* tetragonal Co2NiFe (space group I4/mmm, No. 139): EAM (force field) (remark: without LO-TO splitting) top optical phonon 312 cm⁻¹
* trigonal TiSiC2 (space group P3m1, No. 156), P3m1-ordered, unlike-pair fraction 38%: revPBE (remark: doubtful: it includes the strain energy of another functional's geometry) energy relative to the P63mc order -16.90 meV/atom
* 1T-PtS2 (space group P-3m1): rev-vdW-DF2 lowest optical phonon at the zone centre (negative if imaginary) 289.3 cm⁻¹
* TiC (space group Fm-3m), on the lattice of HfC: DFT-PBEsol mean distance to the nearest neighbour 2.309 Å, mean distance from the Ti site to its 6 nearest neighbours 2.309 Å
* tetragonal HfNbC2 (space group P4/mmm, No. 123), biaxial ε∥ = +4.5%, (001) plane: DFT (LDA) density of states within about 0.2 eV of the Fermi level 0.308 states/eV per atom, mean Fermi velocity 6.926 10⁵ m/s
* monoclinic RbMn2VO7 (space group P2/c, No. 13): PBE+U lattice constant a 7.915 Å, lattice constant b 5.056 Å, lattice constant c 7.102 Å, β of the conventional cell 102.6 °
* rhombohedral Ge3SiO8 (space group R-3, No. 148), biaxial ε∥ = -2%, (10-10) plane: DFT (r2SCAN) computed band gap 2.77 eV
* orthorhombic Pb5SSe4 (space group Immm, No. 71): LDA (VWN) computed smallest direct gap 0.273 eV
* hcp zirconium: PET-MAD-S 1.6 (machine-learned potential) lowest optical phonon at the zone centre (negative if imaginary) 88.20 cm⁻¹
* tetragonal La2FeAlO6 (space group P4/mmm, No. 123): SCAN (remark: doubtful) net moment 0.46 μB per atom
* rhombohedral Cd2Hg2ZnTe5 (space group R3m, No. 160), biaxial ε∥ = +1.5%, (0001) plane: DFT-PBE strain normal to the (0001) plane -1.052 %
* monoclinic Cd4SSeTe2 (space group Pm, No. 6), biaxial ε∥ = -3%, (001) plane: Stillinger-Weber (force field) volume 28.8 Å³ per atom
* tetragonal CrNbS2O10 (space group P4, No. 75), +1% strain applied along the [100] axis: DFT-PBEsol largest spin moment on one atom 2.455 μB, energy relative to the unstrained cell 0.539 meV/atom, uniaxial stress, positive in tension 2.245 GPa
* rhombohedral hafnium zirconate (HfZrO4) (space group R-3m, No. 166): LDA (VWN) hole mass (harmonic mean over directions) 0.704 m_e
* orthorhombic Ru2Rh (space group Cmcm, No. 63), biaxial ε∥ = -2%, (100) plane: DFT (r2SCAN) density of states within about 0.2 eV of the Fermi level 0.790 states/eV per atom, energy relative to the unstrained cell 23.81 meV/atom, mean in-plane stress, positive in tension -14.14 GPa
* trigonal Ge2Sn9C (space group P3m1, No. 156): GFN1-xTB (tight binding) volume 29.3 Å³ per atom
* diamond cubic elemental silicon: HSEsol computed band gap 1.13 eV [measured: band gap 1.17 eV (diamond cubic, 0 K, literature experimental gap versus temperature)]
* orthorhombic SnSi5Ge6 (space group Pmm2, No. 25), +1.5% strain applied along the [010] axis: GFN1-xTB (tight binding) volume 23.9 Å³ per atom
* Nb3AsP2 (space group C2): DFT-PBEsol volume 16.1 Å³ per atom
* FeSi-type osmium monosilicide (space group P2_13, No. 198): HSE06@PBE computed band gap 1.05 eV [measured: band gap 0.34 eV (cubic)]
* Ga3AlPAs3 (space group Cm), +2.4% biaxial strain in the (010) plane, other dimensions held: DFT-PBEsol mean electron mass 0.05 electron masses
* rhombohedral Na3SI (space group R3m, No. 160): hybrid DFT (HSE06) computed band gap 3.47 eV
* Y3C2Br (space group P-3m1), +0.75% biaxial strain in the (0001) plane: PET-OMat-S (machine-learned potential) volume 20.0 Å³ per atom
* trigonal SnGe5Si2 (space group P3m1, No. 156): DFT (r2SCAN) lattice constant a 4.036 Å, lattice constant c 13.31 Å, density 4.757 g/cm³, mean distance to the nearest neighbour 2.451 Å, shortest distance from Sn to its first shell of neighbours 2.551 Å, longest distance from Sn to its first shell of neighbours 2.634 Å